{"compound": "Y2SSe2", "space_group": "Immm", "method": "PET-OMAD-S (machine-learned potential)", "volume [Å³ per atom]": 26.7}
{"compound": "Mo2TiTe6", "space_group": "C2/m", "method": "BEEF-vdW", "volume [Å³ per atom]": 27.9}
{"compound": "wurtzite-derived ZnSiN2", "system": "+1% biaxial strain in the (001) plane", "method": "r²SCAN", "energy relative to the unstrained cell [meV/atom]": 3.024, "mean in-plane stress, positive in tension [GPa]": 4.634}
{"compound": "SeTe2", "space_group": "P1", "method": "SCAN", "theoretical smallest direct gap [eV]": 0.753}
{"compound": "HfZr2Rh6Ga3", "space_group": "Immm", "system": "at 7.5 GPa", "method": "HSE06", "volume [Å³ per atom]": 14.8}
{"compound": "HfSn2Se4Te2", "space_group": "C2/m", "method": "HSE06+D3(BJ)", "remark": "doubtful: it relaxed to a cell whose proportions differ from the given one's by over 8%", "density of states within about 0.4 eV of the Fermi level [states/eV per atom]": 0.215}
{"compound": "V2AlC MAX phase", "space_group": "P63/mmc", "system": "-3% uniaxial strain along [11-20]", "method": "HSE06", "lowest optical phonon at the zone centre (negative if imaginary) [cm⁻¹]": 114.2}
{"compound": "Sc2GaAlN4", "space_group": "P3m1", "method": "PBEsol", "mean electron mass [electron masses]": 0.29}
{"compound": "Sc4AlGa3", "space_group": "Cm", "method": "r²SCAN", "density [g/cm³]": 4.373, "lattice constant b [Å]": 8.212, "lattice constant c [Å]": 5.596, "β of the conventional cell [°]": 108.9, "mean distance from Ga to its 9 nearest neighbours [Å]": 2.837, "mean distance from Al to its 9 nearest neighbours [Å]": 2.841}
{"compound": "Al2SiTe", "space_group": "I-42d", "method": "HSE06", "theoretical band gap [eV]": 1.61}
{"compound": "Ga2B4As3Sb3", "space_group": "P3m1", "system": "-1% biaxial strain in the (0001) plane", "method": "PBEsol", "volume [Å³ per atom]": 18.3}
{"compound": "In2Ga2S3Se", "space_group": "P3m1", "system": "at 3 GPa", "method": "HISS", "theoretical band gap [eV]": 2.03}
{"compound": "Ir2Ru", "space_group": "Immm", "method": "RPA@r2SCAN", "energy of formation [eV per atom]": -0.05}
{"compound": "SnMoTe4", "space_group": "P-6m2", "system": "on the lattice of TiMoTe4", "method": "r2SCAN+rVV10", "theoretical band gap [eV]": 0.00}
{"compound": "Pb4O2SBr2", "space_group": "C2/m", "method": "GW (G0W0@HSE06)", "theoretical band gap [eV]": 2.86}
{"compound": "Y2Ti3MnAl4C2", "space_group": "Fmmm", "method": "rMS-RPBEl", "remark": "not the ground state; doubtful: it includes the strain energy of another functional's geometry", "energy of formation [eV per atom]": -0.38}
{"compound": "ZnPbP2", "space_group": "I-42d", "method": "PBE0", "volume [Å³ per atom]": 23.9}
{"compound": "Bi4O7", "space_group": "P-1", "measured": "band gap = 1.82 eV (powder, UV-vis diffuse reflectance)", "method": "DD-r2SCANH", "theoretical smallest direct gap [eV]": 2.739}
{"compound": "SnMo3Se2Te6", "space_group": "P3m1", "method": "LDA", "energy of formation [eV per atom]": -0.25}
{"compound": "CsRbCaCl4", "space_group": "I4mm", "method": "PBEsol", "hole mass (harmonic mean over directions) [m_e]": 2.750, "shear modulus (Hill average) [GPa]": 7.39, "Young's modulus (Hill average) [GPa]": 19.73, "elastic constant C11 [GPa]": 45.06, "elastic constant C12 [GPa]": 5.55}
{"compound": "BeCN2", "space_group": "I-4m2", "system": "+2% uniaxial strain along [001], other dimensions held", "method": "r²SCAN", "energy relative to the unstrained cell [meV/atom]": 5.193, "uniaxial stress, positive in tension [GPa]": 9.216}
{"compound": "Hg3SeTe2", "space_group": "P63mc", "method": "r2SCAN+D4", "volume [Å³ per atom]": 33.2}
{"compound": "Ti3ReAu2", "space_group": "P4/mmm", "method": "PBEsol", "lowest optical phonon at the zone centre (negative if imaginary) [cm⁻¹]": 63.94}
{"compound": "cubic perovskite CsTaO3", "method": "PBEsol", "theoretical smallest direct gap [eV]": 1.828}